Simulation summary

NiAs-type BaO [P63/mmc], -0.8% uniaxial strain along [1-100] | rigid-ion Morse (force field) | volume per atom: 21 Å^3/atom
V2OsP2 [Pnnm] | GGA-PBE | formation energy per atom: -0.4 eV/atom
Mg4As2S [P-6m2, #187] | PBEsol+SOC | hole effective mass mh* harmonically averaged over directions: 0.486 m_e
ordered Ge0.75Sn0.25 [P3m1, #156] | GFN1-xTB (tight binding) (remark: without LO-TO splitting) | maximum zone-center phonon frequency (no LO-TO splitting): 248 1/cm
ordered Hg0.5Cd0.5Se [P3m1, #156], at the lattice parameters of HgZnSe2 | GGA-PBE | ⟨dNN⟩: 2.593 angstrom | average of the 4 shortest interatomic distances from the Cd site: 2.586 angstrom
ordered TiSnS3.5Se0.5 [P3m1, #156], ε_[1-100] = +0.8%, uniaxial | PET-OMat-S+D3(BJ) (machine-learned potential) | volume per atom: 21 Å^3/atom
As2SeTe2, two-dimensional (2D) nanosheet | PET-OMat-S (machine-learned potential) (remark: without LO-TO splitting) | maximum zone-center phonon frequency (no LO-TO splitting): 220 1/cm
α-gallium(III) arsenate | DFT-LDA | computed Eg: 2.8 eV
SnZrSSe3 [P3m1, #156], (0001)-plane biaxial strain: +1% | HSE06@PBE | computed Eg: 1.2 eV
Fe3Y [R-3m, #166] | GGA-PBE | net magnetic moment μ: 1.4 μB/atom [experiment: saturation moment per atom 1.33 μB (2 K, SQUID magnetometry)]
ordered Ga0.5Al1.5O3 [R-3, #148], (0001) biaxial strain, ε∥ = +2%, ε⊥ = 0 | PBE0@PBE | computed Eg: 6.5 eV [experiment: Ga0.5Al1.5O3 (alloy, R-3c): band gap 7.88 eV (film, XPS energy-loss onset)]
4H-carborundum, (0001) biaxial strain, ε∥ = +3%, ε⊥ = 0 | PBEsol+D3 | hole effective mass mh* harmonically averaged over directions: 0.518 m_e | E_strain: 33.36 meV per atom | direction-averaged in-plane stress σip (positive for tension): 16.22 GPa [experiment: unstrained SiC (4H, P63mc): hole mass 1 m_e (300 K)]
rutile titanium(IV) oxide [P42/mnm, #136], uniaxial [001] strain of -2.4%, laterally clamped | GGA-PBE (remark: doubtful) | εs: 332 [experiment: unstrained TiO2 (rutile, P42/mnm): static permittivity 100 (ceramic)]
CuScRbN2 [P-4m2, #115] | DFT-LDA | volume per atom: 18 Å^3/atom
α-lithium aluminium oxide [R-3m, #166], (0001) biaxial strain, ε∥ = +1%, ε⊥ = 0 | PET-OMat-S (machine-learned potential) (remark: without LO-TO splitting) | maximum zone-center phonon frequency (no LO-TO splitting): 687 1/cm
PbSi2 [I4/mmm] | GGA-PBEsol | electronic DOS in a window of about ±0.2 eV centered on the Fermi energy: 0.464 states/eV per atom